Simulation summary

LC-ωPBE predicts that rutile magnesium fluoride (using the r²SCAN-relaxed structure) has a theoretical minimum vertical gap between the valence and conduction bands of 15.30 eV. Measurements on it find a band gap of 12.2 eV. optB88-vdW predicts that rock-salt manganese(II) oxide (remark: without LO-TO splitting) has a highest phonon wavenumber at q = 0 (without LO–TO splitting) of 273 1/cm. In the lab, it shows a highest zone-centre phonon of 267.8 cm⁻¹ (rock salt, paramagnetic, single crystal, 300 K, inelastic neutron scattering). G0W0@r2SCAN, plus r2SCAN's shift by spin-orbit coupling gives cubic boron arsenide in F-43m (using the r²SCAN-relaxed structure) a theoretical VBM–CBM gap of 2.00 eV. When it is measured, the band gap is 1.8 eV (approximate value). rVV10 predicts that K2NiF4-type ZrBa2S4 has a unit-cell parameter a of 4.996 Å and a c of 15.870 Å. As measured, it has a = 4.854, c = 15.911 Å (single crystal, 100 K, single-crystal X-ray diffraction). RPBE predicts that alpha-PtTi has a unit-cell parameter a of 4.663 Å, a cell parameter along the b axis of 2.795 Å and a c of 4.914 Å. As measured, it has a = 4.592, b = 2.761, c = 4.838 Å (powder, on the paper's own axes). r2SCAN+U predicts that rhombohedral bismuth ferrite in R3c has an elastic constant C33 of 158 GPa, an elastic constant C44 of 39.0 GPa and an elastic constant C66 of 54.5 GPa. In the lab, it shows a C44 of 40 GPa (by acoustic pump-probe spectroscopy, on a single crystal). PBE0 gives EuLiPSe4 in Ama2 a theoretical VBM–CBM gap of 2.49 eV. In the lab, it shows an optical gap of 2.0 eV (at an unstated temperature). HSE06 gives L12 Ni3Fe in Pm-3m a spin magnetic moment of Fe of 3.56 μ_B and a spin magnetic moment of Ni of 1.00 μ_B. In the lab, Ni3Fe (Pm-3m) shows an ordered moment of 2.75 μB (for Fe, neutron diffraction) and an ordered moment of 0.62 μB (Cu3Au type (L1_2), for Ni, 298 K, neutron diffraction and magnetization). r2SCAN+rVV10 predicts that Li2SO4·H2O in P21 has a formation energy of -1.78 eV atom⁻¹. Measurements on it find a formation enthalpy of -1736 kJ/mol for Li2H2SO5, or -1.799 eV/atom (298.15 K, National Bureau of Standards evaluation of thermochemical measurements). rev-vdW-DF2 gives orthorhombic Fe7C3 in Pnma a spin magnetic moment of Fe of 1.81 μ_B. r2SCANh predicts that rhombohedral silver tantalate in R3c has a theoretical minimum vertical gap between the valence and conduction bands of 3.30 eV. r2SCAN0 predicts that hexagonal cerium(III) oxide has a formation energy of -3.80 eV atom⁻¹. When it is measured, the formation enthalpy is -434.9 kcal/mol, or -3.772 eV/atom (298 K). BEEF-vdW predicts that PbTl4Te3 in I4/mcm has a formation energy of -0.35 eV atom⁻¹. r2SCAN+rVV10 predicts that chromium aluminum carbide MAX phase has a shear modulus of a randomly oriented polycrystal of 137 GPa, a polycrystalline Young's modulus E of 323 GPa, a ν (polycrystalline) of 0.184, an elastic constant C11 of 353 GPa, an elastic constant C12 of 66.0 GPa and an elastic constant C13 of 85.5 GPa. Experimentally, it has a shear modulus of 121 GPa (ceramic), a Young's modulus of 288 GPa (211 MAX phase) and a Poisson's ratio of 0.2. B3LYP gives EuK2SiSe5 in P21/c a magnetization M of 0.78 μB per atom. r2SCAN+U with independent particles and r2SCAN+U's gap predicts that rutile-type manganese(II) fluoride (geometry: r2SCAN+U) has a high-frequency relative permittivity of 2.35. When it is measured, the electronic permittivity is 2.25 (rutile, single crystal, along c, infrared reflectivity). revPBE+D3 predicts that tin(IV) fluoride in I4/mmm has a unit-cell parameter a of 4.162 Å and a c of 8.293 Å. Experimentally, it has a = 4.048, c = 7.93 Å (SnF4 type). r2SCAN0 predicts that cuprous chromite in R-3m (remark: without LO-TO splitting) has a highest phonon wavenumber at q = 0 (without LO–TO splitting) of 742 1/cm. As measured, it has a highest zone-centre phonon of 702.7 cm⁻¹ (3-layer polytype, powder, Raman). B3LYP gives monoclinic zinc diarsenide a volume of 24.9 Å³ per atom. In the lab, ZnAs2 (P21/c) shows a volume of 23.29 Å³/atom (diffraction). AM05 gives rock-salt rubidium bromide in Fm-3m a shear modulus of a randomly oriented polycrystal of 6.28 GPa, a polycrystalline Young's modulus E of 15.9 GPa, a ν (polycrystalline) of 0.265, an elastic constant C11 of 25.7 GPa, an elastic constant C12 of 4.1 GPa and an elastic constant C13 of 4.1 GPa. In the lab, it shows a shear modulus of 6.46 GPa (rock salt, single crystal, 300 K, Hill average of measured single-crystal constants, ultrasonic pulse), a Young's modulus of 17 GPa (polycrystal, 298 K), a Poisson's ratio of 0.267 (298.15 K), a C11 of 38.6 GPa (at 4.2 K, on a single crystal) and a C12 of 4.93 GPa (single crystal, 300 K). PBE0 gives iridium(III) sulfide in Pbcn a theoretical minimum vertical gap between the valence and conduction bands of 2.53 eV. BEEF-vdW predicts that hydrogen trititanate in C2/m has a theoretical minimum vertical gap between the valence and conduction bands of 3.18 eV. Experimentally, Ti3O5(OH)2 (layered trititanate, C2/m) has a band gap of 3.65 eV (nanostructure, UV-vis diffuse reflectance). revPBE gives rubidium tetrachlorocuprate in Cmce a spin magnetic moment of Cu of 0.52 μ_B. r²SCAN predicts that potassium periodate in I41/a has a cohesive energy per atom of 3.00 eV atom⁻¹. r2SCAN0 gives AgVO8I2 in Pccn (using the r²SCAN-relaxed structure) a theoretical VBM–CBM gap of 3.63 eV. LC-ωPBE predicts that Rb3Ta2AsS11 in Cc (on the r2SCAN+rVV10 structure) has a theoretical minimum vertical gap between the valence and conduction bands of 7.79 eV. When it is measured, the optical gap is 2.21 eV (powder, electronic absorption spectroscopy). r2SCAN+D4 predicts that MnCu6La4S10 in P-1 has a formation energy of -1.45 eV atom⁻¹. vdW-DF-cx predicts that brannerite-type magnesium metavanadate in C2/m has a formation energy of -2.55 eV atom⁻¹. In experiments on MgV2O6 (C2/m), the formation enthalpy is -2208.3 kJ/mol (298 K). PBE0 predicts that γ-Ge3N4 in Fd-3m (on the r2SCAN structure) has a theoretical VBM–CBM gap of 4.16 eV. PBE gives uranium tetraboride in P4/mbm a spin magnetic moment of U of 0.00 μ_B. vdW-DF2 gives RhSn2 in I4/mcm a unit-cell parameter a of 6.741 Å and a c of 6.028 Å. In the lab, RhSn2 (I4/mcm) shows a = 6.41, c = 5.656 Å (C16, phase stable above 500 C). HSE06+D3 predicts that scheelite-type lithium gadolinium fluoride has a shear modulus of a randomly oriented polycrystal of 33.1 GPa, a polycrystalline Young's modulus E of 88.2 GPa, a ν (polycrystalline) of 0.331, an elastic constant C11 of 122 GPa, an elastic constant C12 of 59.2 GPa and an elastic constant C13 of 66.1 GPa.